AgBiCr2O8 (I-4): calculated and measured properties

Lattice constant c: expt.: 11.909 Å (diffraction) | calculated: DFT (PBE) 11.83 Å; DFT (PBEsol) 11.54 Å; r2SCAN meta-GGA 11.62 Å
Lattice constant a: expt.: 5.106 Å (diffraction) | calculated: DFT (PBE) 5.129 Å; r2SCAN meta-GGA 5.07 Å; DFT (PBEsol) 5.042 Å
Volume: expt.: 12.94 Å³/atom (diffraction) | calculated: HSE06+D3 12.25 Å³/atom; r2SCAN meta-GGA 12.45 Å³/atom; DFT (PBE) 12.96 Å³/atom; DFT (PBEsol) 12.23 Å³/atom; PBEsol+U 12.41 Å³/atom; rVV10+U 12.87 Å³/atom; r2SCAN+rVV10 12.25 Å³/atom; MACE-MPA-0 (machine-learned potential) 13.25 Å³/atom; PET-MAD-S 1.6 (machine-learned potential) 12.48 Å³/atom